First-principles data

Compound	Symmetry	Case	Functional	Result	measured
cinnabar-type mercury telluride	-	temperature: 300, bands: hse06, carriers: holes, doping: 19	strained cells' stresses (r2SCAN+rVV10)	longitudinal modulus M passed to AMSET 45 GPa	-
Sr3La4C14	Immm	(710) surface	r²SCAN	E$_{surf}$ 0.55 J m-2	-
BeB$_2$S$_4$	I$\bar{4}$	-	HSE06	enthalpy of formation -0.65 eV per atom	-
LN-type zinc metatitanate	-	-	r2SCANh	volume 10.2 A^3/atom	-
Tl$_2$In$_4$Ga$_4$Te$_{19}$	P$\bar{4}$	temperature: 600, carriers: electrons, doping: 19	r²SCAN	AMSET electron mobility along the second-best axis at 600 K 20 cm² V⁻¹ s⁻¹; ratio of POP to total scattering rate for electrons in the pristine crystal at T = 600 K 98 %; intrinsic electron–polar-phonon scattering rate at 600 K 173.0 per ps; AMSET-calculated mobility at 600 K for an electron concentration of 10¹⁹ cm⁻³ 20 cm² V⁻¹ s⁻¹; AMSET n-type conductivity at 600 K for n = 10¹⁹ cm⁻³ 33 S/cm; AMSET-calculated best-axis power factor (PF) at 600 K, maximized over electron concentration 7.0 μW/(cm K²)	-
Ta$_2$ReIr$_3$Zn$_2$	Pn$\bar{3}$m	non-spin-polarized	r²SCAN	volume 14.9 A^3/atom	-
MgZr$_2$N$_3$	I4$_1$/amd	-	r²SCAN	bulk modulus 233 GPa	-
NaMo$_3$Tc$_3$Te$_3$Se$_5$	P1	-	HSE06	calculated E$_{gap}$ 1.12 eV	-
Sc$_2$WOs$_3$	P6$_3$/mmc	(0001)-oriented surface	LDA	work function 3.19 eV	-
ZnCr2N3	Immm	(001) surface	r²SCAN	E$_{surf}$ 1.13 J m-2	-
Sc$_2$TcNi	P4/mmm	-	r²SCAN	bulk modulus 123 GPa	-
Mo$_7$N$_6$	R$\bar{3}$m	-	r²SCAN	calculated E$_{gap}$ 0.00 eV	-
Co$_3$Sn$_3$Ge$_3$IrTe$_6$	R$\bar{3}$	(10$\bar{1}$1)-oriented surface, non-spin-polarized	r²SCAN	E$_{surf}$ 0.70 J m-2	-
Na$_2$AgAl$_4$Si$_2$	I4/mmm	spin-orbit: if heavy	r²SCAN	electrical resistivity of a square nanowire 8 nm wide at 300 K (r2SCAN, with any SOC correction) 32.1 uOhm cm	-
NaThS2	R-3m	(10-14) surface	r2SCAN+rVV10	work function 2.51 eV	-
AgHg2GaSBr3	P-1	-	a learned potential, on a structure that the potential relaxed and DFT didn't	mean atomic volume of the structure optimised with a machine-learned potential and not with DFT 26.37 A^3/atom; formation energy from a machine-learning potential on its own relaxed structure without DFT relaxation -0.541 eV per atom; energy relative to competing phases from a machine-learning potential, on a geometry optimized with the potential but not with DFT 63 meV/atom	-
Ta$_4$CrSi$_3$	I4/mcm	-	r²SCAN	enthalpy of formation -0.58 eV per atom	-
Fe$_8$OsBe$_6$Si$_9$	Cmmm	-	r2SCAN with spin-orbit coupling	r2SCAN+SOC band gap 0.00 eV	-
chalcopyrite CuBTe$_2$	-	carriers: holes	a thermal average over PBEsol's bands (fitted to HSE06's, with spin-orbit coupling)	hole transport effective mass m*$_σ$ from HSE06 bands 0.333 m0	-
Ta5CN4	P-6m2	-	r2SCAN, from the Fermi surface	average plasma frequency 3.34 eV	-
LiMgGa10O16	C2221	-	r²SCAN	smallest unscreened plasma frequency for any polarisation direction 2.57 eV; maximum plasma frequency over all directions 2.73 eV; ħω_p,a 2.57 eV; ħω_p,b 2.59 eV; plasma frequency along the c axis 2.73 eV; root-mean-square band velocity at E$_F$ 8.04 10⁵ m/s	-
AgCu$_2$VSe$_4$	P$\bar{4}$2m	(001)-oriented surface	r²SCAN	E$_{surf}$ 0.38 J m-2	-
CsPt$_2$SnGe	I4mm	-	PBEsol	net magnetization 0.00 μB per atom	-
Hf$_4$S$_7$Cl	P3m1	-	r2SCAN+rVV10	ħω_p,a 2.65 eV; ħω_p,b 2.65 eV; plasma frequency along the c axis 0.59 eV; maximum plasma frequency over all directions 2.65 eV	-
scheelite-type lutetium orthovanadate	-	-	r2SCAN+U	bulk modulus 166 GPa	LuVO4 (I41/amd): bulk modulus = 147 GPa (powder, high-pressure X-ray diffraction in methanol-ethanol)
Cs$_2$CuSbSe$_4$	Fddd	-	r²SCAN	D$_{calc}$ 4.44 g cm⁻³; E$_{hull}$ (compound itself excluded from the hull) 74 meV/atom; crystal binding energy relative to isolated atoms 2.97 eV per atom	-
CaCu$_2$Si	P6$_3$/mmc	-	r²SCAN	volume 17.7 A^3/atom	-
NaLi$_3$Cu$_2$Sn$_2$	P$\bar{4}$m2	-	r²SCAN	calculated E$_{gap}$ 0.00 eV	-
Cs$_2$RbTlCu$_4$Ge$_4$Se$_{12}$	P4cc	temperature: 300	r²SCAN	isotope-pure κ$_{ph}$ at T = 300 K, averaged over directions (BTE, r2SCAN) 0.36 W/mK; four-phonon scattering fraction for heat-carrying modes at 300 K from the Boltzmann transport equation with r2SCAN 23.6 %; thermal-conductivity-weighted median phonon mean free path at 300 K from r2SCAN BTE calculations 2.3 nm	-
Lu$_3$Ga$_5$O$_{12}$ garnet	-	-	r2SCAN+rVV10	calculated E$_{gap}$ 4.05 eV	optical gap = 5.53 eV (295 K, absorption onset)
Ca$_2$CuNi$_2$V$_3$O$_{12}$	C2/c	-	r2SCAN+U	bulk modulus 107 GPa	-
TiNb3O6	R-3	(3-1-21) surface	r²SCAN	E$_{surf}$ 1.15 J m-2	-